First-principles data

Calculations on AgInI2 (space group I4/mcm) with WC yield an atomic volume of 31.3 Å³ per atom.
Calculations on As3GaIn2 (space group Cm, No. 8) with PBEsol yield an atomic volume of 26.2 Å³ per atom.
Calculations on Pb4SSe3 (space group Pm-3m, No. 221) with MACE-MPA-0 (machine-learned potential) yield an atomic volume of 29.5 Å³ per atom.
With r2SCAN, we obtain for La3Sn7 (space group Cmmm, No. 65) an atomic volume of 28.9 Å³ per atom. Experimentally, it has a volume of 28.15 Å³/atom (293 K, diffraction).
Calculations on Al5As5InP (space group Cm, No. 8) with PBEsol yield an atomic volume of 23.3 Å³ per atom.
Calculations on CHfN2Zr2 (space group Imm2, No. 44) with PBEsol yield an atomic volume of 12.0 Å³ per atom.
With PBE, we obtain for tetragonal BaO3Ti an atomic volume of 13.5 Å³ per atom. In the lab, it shows a volume of 12.86 Å³/atom (diffraction).
With PET-OMat-S (machine-learned potential), we obtain for α-Sr2CrO4 (space group I4/mmm) an atomic volume of 13.5 Å³ per atom. Experimentally, Sr2CrO4 (Pna21) has a volume of 14.80 Å³/atom (diffraction).
Calculations on In3NP2 (space group P3m1, No. 156) with PBEsol yield an atomic volume of 21.9 Å³ per atom.
Calculations on Au2O4Sr (space group I4_1/a, No. 88) with PBEsol yield an atomic volume of 13.8 Å³ per atom. Experiment gives it a volume of 13.88 Å³/atom (diffraction).
Calculations on zinc-blende GaAs (space group F-43m) with bond-order (force field) yield an atomic volume of 22.7 Å³ per atom. Experiment gives it a volume of 22.59 Å³/atom (diffraction).
With PBEsol, we obtain for Hf2NbMo3N6 (space group P-62m) an atomic volume of 10.6 Å³ per atom.
Calculations on PdPtSi2 (space group Pmc2_1, No. 26) with PBEsol yield an atomic volume of 14.7 Å³ per atom.
With PBEsol, we obtain for NiBiP (space group Pca21) an atomic volume of 17.8 Å³ per atom.
With MACE-MPA-0 (machine-learned potential), we obtain for hexagonal O3W (space group P6/mmm, No. 191) an atomic volume of 15.7 Å³ per atom. In the lab, it shows a volume of 14.99 Å³/atom (diffraction).
With PBEsol, we obtain for AgAs2CuS2 (space group Pmn2_1, No. 31) an atomic volume of 20.8 Å³ per atom.
With MACE-MPA-0 (machine-learned potential), we obtain for GeMg2O4Zn (space group P2/m, No. 10) an atomic volume of 10.9 Å³ per atom.
Calculations on Al3Ga2PSb4 (space group R3m, No. 160) with PET-OMat-S (machine-learned potential) yield an atomic volume of 28.1 Å³ per atom.
With r2SCAN, we obtain for high-temperature tetragonal NbO5P an atomic volume of 12.1 Å³ per atom. When NbO5P (P4/n) is measured, the volume is 11.97 Å³/atom (diffraction).
With r2SCAN, we obtain for diamond-cubic Ge (space group Fd-3m) an atomic volume of 22.8 Å³ per atom. Experimentally, it has a volume of 22.64 Å³/atom (298 K, diffraction).
Calculations on C14 Os2Sc with r2SCAN yield an atomic volume of 16.5 Å³ per atom.
Calculations on CoAgAl (space group P3m1) with PBE yield an atomic volume of 14.5 Å³ per atom.
Calculations on Ba2CaReS6 (space group I4/m, No. 87) with PET-OMat-S (machine-learned potential) yield an atomic volume of 25.3 Å³ per atom.
Calculations on CdPbSeTe (space group R3m, No. 160) with PET-MAD-S 1.6 (machine-learned potential) yield an atomic volume of 28.7 Å³ per atom.
Calculations on HfO14SnTi2Y4 (space group C2/m, No. 12) with MACE-MPA-0 (machine-learned potential) yield an atomic volume of 12.6 Å³ per atom.
Calculations on CSi (space group Pmma, No. 51) with Tersoff (force field) yield an atomic volume of 10.6 Å³ per atom. Experiment gives CSi (24-layer polytype, R3m) a volume of 10.37 Å³/atom (diffraction).
With PBE, we obtain for Co (space group Fm-3m) an atomic volume of 10.9 Å³ per atom. In experiments on it, the volume is 11.17 Å³/atom (diffraction).
With PBE, we obtain for O12Se3Te (space group P-1, No. 2) an atomic volume of 10.9 Å³ per atom.
With PET-OMAD-S (machine-learned potential), we obtain for Ba6LiN2Na (space group P-6m2, No. 187) an atomic volume of 39.7 Å³ per atom.
Calculations on CoFe (space group P2_1/m, No. 11) with EAM (force field) yield an atomic volume of 11.4 Å³ per atom. Experiment gives CoFe (Pm-3m) a volume of 11.66 Å³/atom (diffraction).
With PBEsol, we obtain for CdO4Zn3 (space group Pm, No. 6) an atomic volume of 12.9 Å³ per atom.
Calculations on As2EuFe2 (space group I4/mmm, No. 139) with PBEsol yield an atomic volume of 16.0 Å³ per atom. In the lab, As2EuFe2 (I4/mmm) shows a volume of 18.50 Å³/atom (diffraction).